tetragonal ScCoC₂ (space group P4/nmm) by DFT (r2SCAN) → wavenumber shift per unit pressure of the highest-lying mode 4.3 cm-1/GPa, γ_i of the highest-frequency mode 0.77, minimum phonon Gruneisen parameter with a low-frequency cutoff of 50 cm-1 0.67, bulk modulus B 215 GPa
tetragonal YRh₂Ge₂ (space group I4/mmm) by DFT (r2SCAN) → wavenumber shift per unit pressure of the highest-lying mode 4.7 cm-1/GPa, γ_i of the highest-frequency mode 2.51, minimum phonon Gruneisen parameter with a low-frequency cutoff of 50 cm-1 1.3, bulk modulus B 144 GPa
TiO₂-B by DFT (r2SCAN) → wavenumber shift per unit pressure of the highest-lying mode 6.0 cm-1/GPa, γ_i of the highest-frequency mode 1.40, minimum phonon Gruneisen parameter with a low-frequency cutoff of 50 cm-1 -1.79, bulk modulus B 199 GPa [observed: TiO2 (rutile, P42/mnm): bulk modulus = 211.5 GPa (adiabatic)]
hexagonal perovskite Ba₅Ta₄O₁₅ by DFT (r2SCAN) → wavenumber shift per unit pressure of the highest-lying mode 4.5 cm-1/GPa, γ_i of the highest-frequency mode 0.66, minimum phonon Gruneisen parameter with a low-frequency cutoff of 50 cm-1 0.34, bulk modulus B 126 GPa
monoclinic SrIrO₄ (space group C2/c) by DFT (r2SCAN) → wavenumber shift per unit pressure of the highest-lying mode 1.9 cm-1/GPa, γ_i of the highest-frequency mode 0.17, minimum phonon Gruneisen parameter with a low-frequency cutoff of 50 cm-1 -1.0, bulk modulus B 68 GPa
Y3InO6 (space group R-3) by DFT (r2SCAN) → wavenumber shift per unit pressure of the highest-lying mode 5.5 cm-1/GPa, γ_i of the highest-frequency mode 1.37, minimum phonon Gruneisen parameter with a low-frequency cutoff of 50 cm-1 -0.7, bulk modulus B 153 GPa
Na5Ho4Si4O16F (space group I-4) by DFT (r2SCAN) → wavenumber shift per unit pressure of the highest-lying mode 6.4 cm-1/GPa, γ_i of the highest-frequency mode 0.80, minimum phonon Gruneisen parameter with a low-frequency cutoff of 50 cm-1 0.37, bulk modulus B 121 GPa
AlB2-type BaGa₂ by DFT (r2SCAN) → wavenumber shift per unit pressure of the highest-lying mode 5.1 cm-1/GPa, γ_i of the highest-frequency mode 1.08, minimum phonon Gruneisen parameter with a low-frequency cutoff of 50 cm-1 0.9, bulk modulus B 41 GPa
hexagonal SrCuP (space group P6₃/mmc) by DFT (r2SCAN) → wavenumber shift per unit pressure of the highest-lying mode 8.3 cm-1/GPa, γ_i of the highest-frequency mode 2.24, minimum phonon Gruneisen parameter with a low-frequency cutoff of 50 cm-1 0.84, bulk modulus B 71 GPa
cubic perovskite LaGaO₃ by DFT (r2SCAN) → wavenumber shift per unit pressure of the highest-lying mode 6.5 cm-1/GPa, γ_i of the highest-frequency mode 1.98, minimum phonon Gruneisen parameter with a low-frequency cutoff of 50 cm-1 1.17, bulk modulus B 200 GPa [observed: LaGaO3 (Pnma): bulk modulus = 172 GPa (isothermal equation of state from diffraction to 2.2 GPa)]
cubic Mg₆GeO₈ (space group Fm3̄m) by DFT (r2SCAN) → wavenumber shift per unit pressure of the highest-lying mode 2.4 cm-1/GPa, γ_i of the highest-frequency mode 0.57, minimum phonon Gruneisen parameter with a low-frequency cutoff of 50 cm-1 0.57, bulk modulus B 151 GPa
InTe (space group Fm-3m) by r2SCAN+rVV10 → wavenumber shift per unit pressure of the highest-lying mode 6.0 cm-1/GPa, γ_i of the highest-frequency mode 3.40, minimum phonon Gruneisen parameter with a low-frequency cutoff of 50 cm-1 3.4, bulk modulus B 50 GPa [observed: bulk modulus = 69.7 GPa (6-coordinate)]
monoclinic La₄CuO₇ (space group C2/m) by DFT (r2SCAN) → wavenumber shift per unit pressure of the highest-lying mode 4.3 cm-1/GPa, γ_i of the highest-frequency mode 1.01, minimum phonon Gruneisen parameter with a low-frequency cutoff of 50 cm-1 0.89, bulk modulus B 123 GPa
tetragonal YCoC (space group P4₂/mmc) by DFT (r2SCAN) → wavenumber shift per unit pressure of the highest-lying mode 8.7 cm-1/GPa, γ_i of the highest-frequency mode 1.46, minimum phonon Gruneisen parameter with a low-frequency cutoff of 50 cm-1 0.6, bulk modulus B 134 GPa
alpha-CsCl (space group Pm3̄m) by r2SCAN+rVV10 → wavenumber shift per unit pressure of the highest-lying mode 13.6 cm-1/GPa, γ_i of the highest-frequency mode 2.70, minimum phonon Gruneisen parameter with a low-frequency cutoff of 50 cm-1 2.7, bulk modulus B 21 GPa [observed: bulk modulus = 17.1 GPa (isothermal, static compression)]
orthorhombic WAlB (space group Cmcm) by DFT (r2SCAN) → wavenumber shift per unit pressure of the highest-lying mode 3.9 cm-1/GPa, γ_i of the highest-frequency mode 1.26, minimum phonon Gruneisen parameter with a low-frequency cutoff of 50 cm-1 1.22, bulk modulus B 243 GPa